With PBEsol, we obtain for In₂Ga₂BAs₅ in R3m a volume of 23.0 Å³ per atom.
With EAM (force field), we obtain for Heusler TiCu₂Al (+1.2% (111) biaxial strain) a volume of 14.8 Å³ per atom. In experiments on unstrained TiCu2Al (Fm-3m), the volume is 13.66 Å³/atom (diffraction).
With SevenNet-l3i5 (machine-learned potential), we obtain for PdNi₆Co₃Sn₂ in P3̄m1 a volume of 12.7 Å³ per atom.
Calculations on TiCr₆Ge₆ in P6/mmm with PBEsol yield a volume of 13.3 Å³ per atom.
With PBEsol, we obtain for Ru₇Mn₃ in P3m1 a volume of 12.5 Å³ per atom.
Calculations on Na2MgC2O6 in R-3 with rSCAN yield a volume of 10.2 Å³ per atom. Measurements on it find a volume of 10.54 Å³/atom (diffraction).
With HSE06, we obtain for Sc2FeSn4Ge2 in I4/mmm a volume of 21.0 Å³ per atom.
With r2SCAN+rVV10, we obtain for FeNiCl₆ in P3̄1m a volume of 22.2 Å³ per atom.
Calculations on Hf2TiS2Se4 in P-3m1 with rev-vdW-DF2 yield a volume of 22.7 Å³ per atom.
With PBEsol, we obtain for Sc₂Te₃ in Fddd (+1% (100) biaxial strain) a volume of 29.0 Å³ per atom. Experiment gives unstrained Sc2Te3 (Fddd) a volume of 29.41 Å³/atom (298 K, diffraction).
Calculations on Pt3Au in Pm-3m with r2SCAN yield a volume of 15.8 Å³ per atom.
With GFN1-xTB (tight binding), we obtain for B₅AlN₄P₂ in R3 (-0.5% (0001) biaxial strain) a volume of 9.1 Å³ per atom.